r²SCAN run on PtSi3As2 in P1 finished: rms displacement u_rms of As along [100] at T = 298 K = 0.069 Å, rms displacement of As along the b axis at 298 K = 0.065 Å, rms displacement of As along c at 298 K = 0.068 Å
r2SCAN+rVV10 with HSE06 band edges run on film of hexagonal CdS(0001)A on rhombohedral Al2O3(0001) finished: VBM of CdS relative to Al2O3 = 1.41 eV, CBM of CdS relative to Al2O3 = -4.60 eV
optB88-vdW run on SbAs in R3m finished: ΔEf = 0.0 eV atom⁻¹
HSE06 run on TiF2 in Pc finished: calculated minimum direct band gap = 1.83 eV
r2SCAN+rVV10 shifted to the HSE06 gap run on C16H8N2 in P-1 finished: coefficient of direct absorption for 589 nm light = 5.3 per μm
r²SCAN run on HfZr2Au in P4mm finished: EFG tensor eigenvalue Vzz for Au = -21.0 ×10²¹ V/m², EFG asymmetry parameter η at the Au site = 0.00
r2SCAN+rVV10 run on Ba2AuBi2 in C2/m, 197Au Mössbauer spectrum finished: Mössbauer quadrupole splitting of gold = 3.68 mm/s, EFG tensor eigenvalue Vzz for Au = 33.8 ×10²¹ V/m², EFG asymmetry parameter η at the Au site = 0.40
r2SCAN + spin-orbit coupling run on ScCo2P2 in I4/mmm finished: Sc orbital moment for magnetization along the c axis = 0.006 μ_B, Co orbital moment for magnetization along the c axis = 0.026 μ_B, Sc orbital moment for magnetization along the a axis = 0.009 μ_B, Co orbital moment for magnetization along the a axis = 0.013 μ_B
r²SCAN run on Pt4Cu3Ga in I4/mmm finished: EFG tensor eigenvalue Vzz for Pt = -11.1 ×10²¹ V/m², EFG asymmetry parameter η at the Pt site = 0.97
HSE06 + spin-orbit coupling run on Ag2GeO3 in P212121 finished: intrinsic Seebeck coefficient at 600 K with DOS scattering = -1088 uV/K
r2SCAN + spin-orbit coupling run on MoSiP3O11 in R-3c finished: Mo orbital moment for magnetization along the c axis = -0.066 μ_B, Mo orbital moment for magnetization along the a axis = -0.070 μ_B
r2SCAN with hybrid band edges run on a-Sr0.9Tb0.1O1.05–GaN interface (remark: a learned potential made the glass; 4f levels left out; this method missed its lab check) finished: valence-edge offset (barrier for holes) = -0.171 eV
r2SCAN + spin-orbit coupling run on SrBiRuO6 in P-31c finished: Ru orbital moment for magnetization along [0.06 0 1] = -0.019 μ_B, O orbital moment for magnetization along [0.06 0 1] = 0.002 μ_B, Ru orbital moment for magnetization along [120] = -0.015 μ_B, O orbital moment for magnetization along [120] = 0.002 μ_B
r2SCAN+rVV10 run on ML WSSe (S side down)/Mg(10-10) interface finished: change in E_vac after adding the 2D layer = 0.081 eV
r²SCAN run on SrIrPdGa2 in P4/nmm, 193Ir Mössbauer spectroscopy finished: Mössbauer quadrupole splitting of iridium = -1.55 mm/s, EFG tensor eigenvalue Vzz for Ir = -10.1 ×10²¹ V/m², EFG asymmetry parameter η at the Ir site = 0.00
r2SCAN+rVV10 with HSE06 band edges run on Fm-3m CaF2(111) on P63mc ZnS(0001)A [4H polytype] finished: VBM of CaF2 relative to ZnS = -4.48 eV, CBM of CaF2 relative to ZnS = 1.57 eV
r²SCAN run on Ca4Pd in Ibam finished: mean net atomic charge of Ca from Bader analysis = 0.73 e
r2SCAN+rVV10 run on CuGaTeSe in R3m finished: 1D u_rms(Cu) at 0 K = 0.051 Å, 1D u_rms(Ga) at 0 K = 0.047 Å, 1D u_rms(Te) at 0 K = 0.040 Å, 1D u_rms(Se) at 0 K = 0.044 Å
r²SCAN run on NaPrTiO4 in P4/nmm, neutral Pr vacancy, Pr-rich finished: energy of formation with atoms fixed at their unrelaxed positions = 14.54 eV
DD-RSH-CAM run on cubic Zn2Ti3O8, oxygen vacancy defect, reduced coordinates (0.11, 0.14, 0.39), position 24e (remark: further charges may be stable) finished: charge-state transition level (2+/0) referenced to the VBM = 4.53 eV, charge-state transition level (2+/0) under the CBM = 1.27 eV
r²SCAN run on Sc2NiIr5B2 in P4/mbm finished: EFG asymmetry parameter η at the B site = 0.00
PBEsol run on rock-salt SmS, explicit 4f valence electrons finished: atomic volume = 23 Å^3/atom [expt.: volume 23.15 Å³/atom (diffraction)]
r2SCAN with HSE06 band edges run on Ba(BF4)2 in C2/m, interstitial F, in the growth that favours it most finished: formation energy (EF = Eg/2) = -0.01 eV
GW (G0W0 from r2SCAN) run on LaCuW2O8 in P-1 finished: calculated band gap = 2.7 eV
r2SCAN+rVV10 run on La4IrTe3 in P2/c finished: EFG tensor eigenvalue Vzz for Ir = 36.0 ×10²¹ V/m², EFG asymmetry parameter η at the Ir site = 0.13, Ir NQCC (absolute value) = 711 MHz, position of the highest-frequency peak in the iridium NQR spectrum = 356 MHz
r²SCAN run on Zr2FeAu in P4/mmm finished: EFG tensor eigenvalue Vzz for Au = -16.1 ×10²¹ V/m², EFG asymmetry parameter η at the Au site = 0.00, Au NQCC (absolute value) = 213 MHz, position of the highest-frequency peak in the gold NQR spectrum = 106 MHz
r2SCAN with HSE06 band edges run on Hf2ON2 in I4/mmm, iron incorporated on the hafnium sublattice finished: charge-state transition level (−/2−) under the CBM = 0.22 eV
r²SCAN run on Na4Au2BiP in Amm2 finished: EFG tensor eigenvalue Vzz for Au = -42.5 ×10²¹ V/m², EFG asymmetry parameter η at the Au site = 0.51, Au NQCC (absolute value) = 562 MHz, position of the highest-frequency peak in the gold NQR spectrum = 293 MHz
r2SCAN + spin-orbit coupling run on Zr2NiAs2 in P63/mmc (remark: The undoped crystal's own electrons and holes change the coefficient by 10 μV/K or more up to 10²¹ per cm³ at 300 K, up to 10²¹ at 600 K and up to 10²¹ at 900 K, and the second set's often at heavier doping and lower temperature too. Those values, of which some even have their sign reversed, hang on the overlap, and on giving electrons and holes the same relaxation time. r2SCAN can close a real gap. HSE06 gives these bands no gap) finished: intrinsic Seebeck coefficient at 600 K with DOS scattering = -2 uV/K, intrinsic Seebeck coefficient at 900 K with DOS scattering = -4 uV/K
r²SCAN run on thermessaite (K2Al(SO4)F3), T = 300 K finished: median τph (heat carriers) = 1.3 ps
r²SCAN run on CrMnFeGe in I-4m2 finished: germanium 4s occupation number per atom = 1.4, germanium 4s band centre (filled states only, Fermi level at zero) = -9.68 eV, germanium 4p occupation number per atom = 3.5, germanium 4p band centre (filled states only, Fermi level at zero) = -4.00 eV
HSE06 run on rhombohedral LaAlO3 in R-3c, calcium incorporated on the lanthanum sublattice neighboring nitrogen incorporated on the oxygen sublattice (remark: the host may rearrange around Ca_La–N_O(0)) finished: metastable charge-state transition level (0/−) referenced to the VBM = 1.61 eV, metastable charge-state transition level (0/−) under the CBM = 3.86 eV